Calculated properties

We ran PBE+U on Cd2Mn2Ta2O9 (P-3c1) and found that its net magnetic moment μ is 0.00 μ_B/atom. We ran LDA (VWN) on CdZn3O4 (P-43m) (remark: doubtful: the gap is so narrow that the bands may be inverted) and found that its electron effective mass m* is 0.06 m_e. When PtAg3Sn4 (P2/m, No. 10) is calculated with DFT (PBEsol), the computed band gap E_g is 0.00 eV. When TaNi2 (I4/mmm) (+0.75% biaxial strain in the (100) plane) is calculated with DFT (PBE), the min. optical phonon freq. at Γ (imag. as negative) is 167.2 1/cm. We ran SCAN on Ca2Hg3Ge (R-3m, No. 166) (+3% uniaxial strain along [11-20]) and found that its DOS within ~0.2 eV of E_F is 0.441 states/eV per atom. When beta-lutetium borate (+2% biaxial strain in the (0001) plane, other dimensions held) is calculated with HSE06@PBE, the computed smallest valence-to-conduction band gap at the same k-point is 7.092 eV. When RbAgO (P4/nmm) is calculated with PBEsol+D3(BJ) (remark: doubtful: it includes the strain energy of another functional's geometry), the heat of formation is -0.22 eV/atom. When MgZnTi2O6 (C2/c) is calculated with r2SCAN meta-GGA, the crystallographic density D_x is 3.808 g/cm^3, the avg. NN distance r_NN is 1.855 Å, the unit-cell parameter a is 9.402 Å, the length of lattice vector b is 10.01 Å, the cell parameter along the c axis is 5.679 Å and the β (conventional cell) is 113.3 °. We ran TPSS on NaBaTiBiO6 (F-43m) and found that its electron effective mass m* is 0.35 m_e. We ran DFT (PBE) on WMoN2 (Pmma, No. 51) (+1.2% biaxial strain in the (010) plane) and found that its computed band gap E_g is 0.00 eV. We ran HSE06 hybrid DFT on Na3OCl (Pm-3m, No. 221) (-2% biaxial strain in the (001) plane) and found that its computed smallest valence-to-conduction band gap at the same k-point is 3.883 eV. When CuInSn (I4mm, No. 107) (at 3 GPa) is calculated with r2SCAN meta-GGA (remark: doubtful), the DOS within ~0.2 eV of E_F is 0.442 states/eV per atom and the average electron speed at the Fermi level is 9.934 10⁵ m/s. We ran r2SCAN meta-GGA on CsCl-type ruthenium aluminide (+2% uniaxial strain along [111]) (remark: without LO-TO splitting) and found that its highest optical phonon frequency at Γ is 329 1/cm. When Ag2Co2Ge2O7 (Ama2, No. 40) is calculated with r2SCAN meta-GGA, the net magnetic moment μ is 0.00 μ_B/atom. When ZrGeSi2O8 (C2/m, No. 12) (+0.8% biaxial strain in the (001) plane) is calculated with r2SCAN meta-GGA, the longest Ge bond length in the first coordination shell is 1.943 Å and the strain component in the direction normal to (001) is -0.794 %. When GeInSbS4 (I-4m2, No. 119) is calculated with MACE-MPA-0 (machine-learned potential), the min. optical phonon freq. at Γ (imag. as negative) is -181.2 1/cm. We ran BLYP on ScTaPd2Si2 (R3m) and found that its computed band gap E_g is 0.66 eV. When rock-salt barium oxide is calculated with DFT (PBE) (remark: doubtful; without LO-TO splitting), the highest optical phonon frequency at Γ is 73 1/cm. When it is measured, the highest zone-centre phonon is 146 cm⁻¹ (infrared TO mode). When rock-salt zinc selenide is calculated with SCAN (remark: doubtful; without LO-TO splitting), the highest optical phonon frequency at Γ is 25 1/cm. Experiment gives ZnSe (zinc blende, F-43m) a highest zone-centre phonon of 205 cm⁻¹ (powder, 300 K, Raman scattering). When Pb4S3Se (P2/c) is calculated with PBEsol0 (remark: doubtful: it includes the strain energy of another functional's geometry), the E − E(I4/mmm ordering) is -3.382 meV per atom. When mattagamite (cobalt ditelluride) is calculated with rev-vdW-DF2, the unit-cell parameter a is 5.327 Å, the length of lattice vector b is 6.272 Å, the cell parameter along the c axis is 3.893 Å, the crystallographic density D_x is 8.022 g/cm^3, the avg. NN distance r_NN is 2.569 Å and the minimum distance from Co to any other atom is 2.569 Å. When it is measured, a = 5.318, b = 6.319 Å (orthorhombic marcasite, single crystal, 293 K, Pnnm setting, single-crystal X-ray diffraction, on the paper's own axes) and the density is 8 g/cm³ (marcasite, from X-ray cell). We ran PET-OMAD-S (machine-learned potential) on HfSn3Se8 (Pm-3m, No. 221) and found that its min. optical phonon freq. at Γ (imag. as negative) is -109.8 1/cm. We ran HSE06@PBE on a 2D form of bismuth chloride (-2.4% biaxial strain in its plane) and found that its ionization potential is 8.28 eV. We ran vdW-DF-C09 on auric sulfide (Fdd2, No. 43) and found that its heat of formation is 0.01 eV/atom. When Ti2CoCu (P4/mmm) is calculated with r2SCAN meta-GGA (remark: doubtful: it includes the strain energy of another functional's geometry), the heat of formation is -0.22 eV/atom. We ran r2SCAN meta-GGA on TiAlO3 (R3c, No. 161) and found that its DOS within ~0.2 eV of E_F is 0.508 states/eV per atom, its spin polarization P close to the Fermi level is 100 % and its largest local magnetic moment (spin contribution) is 0.928 μ_B. We ran r2SCAN meta-GGA on ScInO3 (R32, No. 155) (+2% biaxial strain in the (0001) plane) (remark: doubtful) and found that its elastic strain energy is 9.895 meV per atom. When a sheet of Pd2SeTe is calculated with DFT (PBEsol), the avg. NN distance r_NN is 2.504 Å, the out-of-plane distance between the outermost atoms is 2.744 Å, the unit-cell parameter a is 4.271 Å and the average distance from the Pd site to its 8 nearest neighbors is 2.780 Å. We ran r2SCAN meta-GGA on TiWO5 (I4mm, No. 107) (at 12 GPa) and found that its (V − V_0)/V_0 is -8.488 %. When MnNiF4 (Cmmm, No. 65) is calculated with DFT (PBE), the heat of formation is -2.06 eV/atom. We ran optB88-vdW on TiSSe (P3m1, No. 156) and found that its V/N is 21.0 Å³/atom. When Ta3NbO8 (P2/m, No. 10) is calculated with PET-OMat-S (machine-learned potential), the V/N is 12.1 Å³/atom.